DFT results

With DFT (PBE), we obtain for Mg8Si3Ge (Pm-3m) (remark: doubtful: it includes the strain energy of another functional's geometry) an enthalpy of mixing ΔH_mix from the Fm-3m end members Mg₂Si and Mg₂Ge of 0.16 meV atom⁻¹.

Calculations on KF (Fm-3m) (+2% biaxial strain in the (001) plane) with PBEsol+D3 yield a ΔE vs. the undeformed cell of 2.668 meV atom⁻¹ and a half-trace of the in-plane stress tensor (compression negative) of 1.402 GPa.

In the lab, Al (Fm-3m) at ambient pressure shows a volume of 16.41 Å³/atom (diffraction). With PET-OMat-S (machine-learned potential), we obtain for aluminum (at 12 GPa) a V/N of 15 Å^3/atom.

With HSE06 hybrid DFT, we obtain for NaInSe2 (R-3m) a calculated band gap of 1.9 eV.

With DFT (PBE), we obtain for cobalt monoboride (Pm-3m, cubic) a DOS within ~0.2 eV of E_F of 0.437 states/eV per atom and an average v_F of 2.906 10⁵ m/s.

In the lab, unstrained MgB2 (P6/mmm) shows a band gap of 0 eV (a metal, no gap). Calculations on AlB2-type MgB2 (P6/mmm) (-0.8% uniaxial strain along [0001]) with r2SCAN meta-GGA yield a calculated band gap of 0.0 eV.

Calculations on NbWMo2 (Fm-3m) with r2SCAN meta-GGA (remark: without LO-TO splitting) yield a highest optical phonon frequency at Γ of 252 1/cm.

Calculations on NbVN₂ (P-6m2, hexagonal) with r2SCAN meta-GGA yield an E_f of -1.3 eV/atom.

With WC, we obtain for B2 TiRu (Pm-3m, cubic) a DOS within ~0.2 eV of E_F of 0.255 states/eV per atom and an average v_F of 7.358 10⁵ m/s.

Calculations on Co₂IrAl₃ (P-3m1, trigonal) with DFT (PBEsol) yield an enthalpy of mixing ΔH_mix from the Pm-3m end members CoAl and IrAl of 6.169 meV atom⁻¹.

Calculations on Ca₃NSb (Pm-3m, cubic) (+1.6% uniaxial strain along [001], other dimensions held) with HSE06 hybrid DFT yield a calculated band gap of 1.1 eV.

In the lab, SiC (R3m) shows a band gap of 3.02 eV (15R). With r2SCAN meta-GGA, we obtain for 15R-silicon carbide a calculated band gap of 2.3 eV.

With DFT (PBEsol), we obtain for LuAu₂ (I4/mmm, tetragonal) a phonon resistivity ρ_ph perpendicular to c at room temperature of 8.403 μΩ·cm, an e-ph resistivity at room temperature (I ∥ c) of 7.226 μΩ·cm, a total EPC strength λ of 0.173 and an electronic mean free path at room temperature of 20.33 nm.

Experimentally, unstrained SiO2 (phase not stated) has a density of 2.6 g/cm³ (not fused silica). Experimentally, unstrained SiO2 (β-cristobalite, I-42d) has a = 5.07, c = 7.17 Å. With r2SCAN meta-GGA, we obtain for beta-cristobalite silica (I-42d, tetragonal) (+1.5% biaxial strain in the (001) plane) an a of 5.039 Å, a c lattice constant of 7.289 Å, a theoretical density of 2.156 g/cm^3, a mean distance to the closest neighbouring atom of 1.612 Å, a minimum distance from Si to its nearest neighbors of 1.612 Å and a maximum first-shell Si–neighbour separation r_max of 1.612 Å.

With DFT (PBEsol), we obtain for ScNiBi (F-43m, cubic) (on the lattice of YNiBi) a mean distance to the closest neighbouring atom of 2.767 Å and an average distance from the Sc site to its 4 nearest neighbors of 2.767 Å.

With PET-OMAD-S (machine-learned potential), we obtain for lead metatantalate (P-31m, trigonal) a second-order elastic constant C44 of 36.19 GPa, a ν (Hill average) of 0.313, a longitudinal wave speed c_L in a polycrystal of 4.245 km s⁻¹, a shear sound speed (polycrystalline) of 2.216 km s⁻¹ and a θ_D from elastic constants of 303.5 K.

Measurements on TiF2 (Fm-3m) find a = 5.156 Å (fluorite). Measurements on TiF2 (phase not stated) find a density of 3.79 g/cm³ (powder, 298 K). With DFT (PBEsol), we obtain for titanium difluoride (Fm-3m, cubic) a theoretical density of 4.311 g/cm^3, a mean distance to the closest neighbouring atom of 2.206 Å, an a of 5.096 Å and an average distance from the F site to its 4 nearest neighbors of 2.206 Å.

With TPSS, we obtain for Sc2GaAlN4 (R3m) a V/N of 10 Å^3/atom.

Calculations on boron nitride (P-6m2, hexagonal) with r2SCAN+rVV10 (remark: doubtful) yield a m_h* (harmonic average over directions) of 0.932 mₑ.

Calculations on Au2CuIn (P-6m2) with PET-OMAD-S (machine-learned potential) (remark: without LO-TO splitting) yield a highest optical phonon frequency at Γ of 207 1/cm.

With GFN1-xTB (tight binding), we obtain for SnGeSi₄ (I-4m2, tetragonal) (+4.5% biaxial strain in the (001) plane) a ΔE vs. the undeformed cell of 27.33 meV atom⁻¹ and a half-trace of the in-plane stress tensor (compression negative) of 3.901 GPa.

Calculations on NaTiS2 (R-3m) with DFT (PBEsol) yield a ρλ figure of merit for basal-plane transport of 11.21 10⁻¹⁶ Ω m² and a ρ × λ parallel to the c axis of 163.8 10⁻¹⁶ Ω m².

Experimentally, BaS (Fm-3m) has a band gap of 3.81 eV (NaCl type, single crystal, 2 K, indirect, X conduction band to Gamma valence band). With HSE06 hybrid DFT, we obtain for rock salt barium sulfide (Fm-3m, cubic) a calculated band gap of 3.1 eV.

Calculations on GeSi₃ (P-4m2, tetragonal) (-2.4% biaxial strain in the (001) plane, other dimensions held) with GFN1-xTB (tight binding) yield a ΔE vs. the undeformed cell of 16.11 meV atom⁻¹ and a half-trace of the in-plane stress tensor (compression negative) of -5.085 GPa.

As measured, CdTe (F-43m) has a = 6.482 Å (zincblende, 298 K) and a density of 5.854 g/cm³ (given as specific gravity). Calculations on cadmium telluride with DFT (PBEsol) yield an a of 6.501 Å, a theoretical density of 5.801 g/cm^3 and a mean distance to the closest neighbouring atom of 2.815 Å.

Calculations on sodium chloride (+1.5% biaxial strain in the (001) plane, other dimensions held) with DFT (PBEsol) yield a mean distance to the closest neighbouring atom of 2.794 Å, a minimum distance from Cl to its nearest neighbors of 2.794 Å and a maximum first-shell Cl–neighbour separation r_max of 2.836 Å.

Calculations on Ga₃AlP₄ (P-4m2, tetragonal) with DFT-LDA yield a V/N of 20 Å^3/atom.

Calculations on Cu₂IBr (P-4m2, tetragonal) with DFT (PBEsol) yield a bulk modulus of 51 GPa.

With DFT (PBE), we obtain for otavite (CdCO3) (R-3c) a m_h* (harmonic average over directions) of 1.750 mₑ.

Calculations on Sr₂PbO₃ (Immm, orthorhombic) with r2SCAN meta-GGA yield a theoretical density of 6.790 g/cm^3, a mean distance to the closest neighbouring atom of 2.321 Å, an a of 3.468 Å, a b-axis length of 4.382 Å, a c lattice constant of 13.86 Å and an average distance from the Pb site to its 4 nearest neighbors of 2.286 Å.

Calculations on TiWN (I4₁md, tetragonal) with DFT (PBEsol) yield a theoretical density of 11.60 g/cm^3, a mean distance to the closest neighbouring atom of 2.067 Å, an a of 4.209 Å, a c lattice constant of 7.944 Å and an average distance from the W site to its 3 nearest neighbors of 2.096 Å.

Calculations on rock salt sodium bromide (-0.5% biaxial strain in the (110) plane) with DFT-LDA yield an electron effective mass of 0.30 mₑ.